crystal; space group; case; method; remark; result; experiment
HfTi4N5; Immm; -; GFN1-xTB (tight binding); -; volume 9.3 Å³/atom; -
MgLa2TiO6; P21/c; -1.5% biaxial strain in the (001) plane; PET-MAD-S 1.6 (machine-learned potential); -; volume 11.9 Å³/atom; unstrained MgLa2TiO6 (P21/c): volume 12.10 Å³/atom (diffraction)
orthorhombic Mg5HgO6 (magnesium mercury oxide); Cmmm; -; MACE-MPA-0 (machine-learned potential); without LO-TO splitting; highest zone-center phonon frequency 570 cm-1; -
NiAgCu2; P-3m1; -; DFT (PBEsol); -; "lattice constant a 2.625 Å; lattice constant c 8.417 Å; density 9.706 g/cm³; mean distance to the nearest neighbour 2.508 Å"; -
orthorhombic TiIrO4 (titanium iridium oxide); Cmmm; -2% [001] uniaxial strain; MACE-MPA-0 (machine-learned potential); -; "energy relative to the unstrained cell 3.006 meV/atom; uniaxial stress, positive in tension -4.122 GPa"; -
Ba4GeSeTe4; R3m; -; DFT (PBEsol); -; theoretical smallest direct gap 0.735 eV; -
LuLaTe6; -; sheet, +2.4% biaxial strain in its plane; DFT (PBEsol); -; "mean distance to the nearest neighbour 3.145 Å; height between the outermost atoms 8.997 Å; shortest distance from Te to its first shell of neighbours 3.103 Å; longest distance from Te to its first shell of neighbours 3.357 Å"; -
YNbO4; Cmmm; -; DFT (PBE); -; mean electron effective mass 0.89 m_e; -
orthorhombic Ba1 Nb1 O6 Sr1 Zr1; Pmmm; -; DFT (PBEsol); -; lowest optical phonon at the zone centre (negative if imaginary) -52.96 cm⁻¹; -
orthorhombic Ge2 O6 Sn1; C222; -; DFT (PBE); -; mean electron effective mass 0.38 m_e; -
β-SrCN2; -; -; DFT (PBEsol); -; hole mass (harmonic mean over directions) 0.885 m_e; -
cubic perovskite KMgF3; -; (110) biaxial strain, ε = -0.5%; SevenNet-l3i5+D3(BJ) (machine-learned potential); without LO-TO splitting; highest zone-center phonon frequency 473 cm-1; KMgF3 (Pm-3m): highest zone-centre phonon 457 cm⁻¹ (at room temperature, by far-infrared reflectivity, on a single crystal)